orthorhombic HfTa₂Ge₂Si₄ (space group C222) was studied in DFT-PBEsol, where its Debye temperature from elastic constants equals 489.5 K. Within DFT (r2SCAN), tetragonal Ta₂Zr₂Ru (space group I4/mmm) (remark: doubtful: it relaxed to a cell whose proportions differ from the given one's by over 8%; without LO-TO splitting) is found to have an ω_max(Γ) of 193 cm-1. FeRhAl2 (space group P4/mmm) was studied in DFT-PBEsol, where its longitudinal wave speed cL in a polycrystal equals 7.080 km s⁻¹, its S-wave velocity of the polycrystalline material equals 4.059 km s⁻¹ and its Debye temperature from elastic constants equals 582.1 K. SnGe2 (space group I41/amd) was studied in PET-MAD-S 1.6 (machine-learned potential), where its cell volume per atom equals 27.0 Å³/atom. Within PET-OMAD-S (machine-learned potential), Cd3SbBr2Cl (space group Pm) is found to have a cell volume per atom of 37.1 Å³/atom. Ga2Al3N5 (space group I4/mmm) (at 4 GPa) was studied in DFT-PBEsol, where its lowest zone-center optical phonon frequency (negative if imaginary) equals 146.5 cm-1, its orientation-averaged phonon thermal conductivity at 300 K equals 27.43 W/mK, its κ_lat ⊥ c at 300 K equals 30.16 W/mK and its average lattice thermal conductivity of the isotopically pure crystal at 300 K equals 27.61 W/mK. tetragonal Na₂HfBrI₅ (space group I4mm) was studied in DFT-PBEsol, where its ΔEf equals -1.25 eV/atom. Within DFT-PBEsol, rhombohedral Ge₃Sn₄ (space group R3m) is found to have a cell volume per atom of 29.6 Å³/atom. rhombohedral Hf₃S₃Se₂Te (space group R3) was studied in HSE06+D3(BJ), where its lowest zone-center optical phonon frequency (negative if imaginary) equals 61.34 cm-1. PtAu (space group P4/mmm) (1 + 1 superlattice) was studied in DFT (r2SCAN), where its ρ equals 19.94 g cm⁻³, its average distance from each atom to its closest neighbor equals 2.828 Å, its length of lattice vector a equals 2.828 Å, its length of lattice vector c equals 4.083 Å, its average distance from Au to its 12 nearest neighbors equals 2.848 Å and its average distance from Pt to its 12 nearest neighbors equals 2.848 Å. Within DFT-PBEsol, tetragonal Cs₂SrCl₄ (space group I4/mmm) (with the lattice vectors of Cs₂CaCl₄) is found to have a lowest zone-center optical phonon frequency (negative if imaginary) of 18.13 cm-1, a mean electronic dielectric constant ε∞ of 2.690, an isotropically averaged refractive index n(λ → ∞) of 1.640 and a Δn (ne − no) of 0.012. Ir2CrGaO8 (space group Immm) was studied in rMS-RPBEl, where its magnetic moment per atom equals 0.10 μ_B/atom. Within DFT (LDA), rhombohedral Pb₅Se₄Te (space group R3̄m) (remark: doubtful) is found to have a mh* (harmonic average over directions) of 0.120 m0. tetragonal CsKNa₂Te₂ (space group P4mm) was studied in PET-OMat-S (machine-learned potential), where its lowest zone-center optical phonon frequency (negative if imaginary) equals 48.73 cm-1. Within r2SCANh, cubic BeCuP (space group F4̄3m) is found to have a calculated E_gap of 1.39 eV. Ru5RhAl6 (space group P4/mmm) was studied in DFT-PBEsol, where its second-order elastic constant C33 equals 349.1 GPa, its second-order elastic constant C44 equals 129.7 GPa, its Voigt-Reuss-Hill Poisson ratio ν_VRH equals 0.276, its longitudinal wave speed cL in a polycrystal equals 6.785 km s⁻¹, its S-wave velocity of the polycrystalline material equals 3.777 km s⁻¹ and its Debye temperature from elastic constants equals 530.4 K. Within DFT (r2SCAN), GaAlSb2 (space group R3m) (at 4 GPa) is found to have a cell volume per atom of 27.4 Å³/atom. Within r2SCAN+rVV10, orthorhombic YNbO₄ (space group Cmc2₁) is found to have a ΔEf of -3.40 eV/atom. Within hybrid DFT (HSE06), rhombohedral Sc₂GeS (space group R3̄m) is found to have a second-order elastic constant C13 of 55.70 GPa, a second-order elastic constant C33 of 152.3 GPa, a second-order elastic constant C44 of 70.18 GPa, a Voigt-Reuss-Hill Poisson ratio ν_VRH of 0.245, a longitudinal wave speed cL in a polycrystal of 6.061 km s⁻¹ and a S-wave velocity of the polycrystalline material of 3.523 km s⁻¹. trigonal V₃CrSe₈ (space group P3̄m1) was studied in hybrid DFT (HSE06), where its magnetic moment per atom equals 0.46 μ_B/atom. Cd2SnSe3S (space group Cm) was studied in PET-OMat-S (machine-learned potential), where its cell volume per atom equals 30.3 Å³/atom. Within DFT-PBEsol, cubic TiNi₂ (space group Fd3̄m) (remark: without LO-TO splitting) is found to have an ω_max(Γ) of 420 cm-1. tetragonal CuIn₂ (space group P4/mmm) was studied in r2SCAN+rVV10, where its cell volume per atom equals 20.7 Å³/atom. tetragonal Lu₂ZrInO (space group P4/mmm) was studied in MACE-MPA-0 (machine-learned potential), where its ΔEf equals -1.34 eV/atom. In3Ga2As4Sb (space group R3m) was studied in DFT (r2SCAN), where its cell volume per atom equals 27.5 Å³/atom. Within DFT (LDA), monoclinic PbNb₂O₆ (space group C2/m) (remark: doubtful: it includes the strain energy of another functional's geometry) is found to have a ΔEf of -2.72 eV/atom. CoNi3Fe2 (space group P2/m) was studied in DFT (r2SCAN), where its cell volume per atom equals 11.0 Å³/atom. tetragonal Ni₂SnIn (space group P4/mmm) was studied in DFT-PBEsol, where its ΔEf equals -0.10 eV/atom. Within r2SCAN+D3(BJ), triclinic NbN₂F₄ (space group P1̄) is found to have a lowest zone-center optical phonon frequency (negative if imaginary) of 21.68 cm-1. Within DFT (LDA), monoclinic PbH₄ (space group C2/c) (P = 8 GPa) is found to have a DOS within ~0.2 eV of EF of 0.069 states/eV per atom. hexagonal BaNiO₃ (space group P6₃mc) (+1% biaxial strain parallel to (0001)) was studied in PET-OMat-S (machine-learned potential), where its cell volume per atom equals 13.9 Å³/atom. Measurements on unstrained BaNiO3 (P63mc) find a volume of 13.20 Å³/atom (diffraction). rhombohedral Na₂LaTlI₆ (space group R3) (P = 3 GPa) was studied in r2SCAN+D4, where its cell volume per atom equals 36.8 Å³/atom.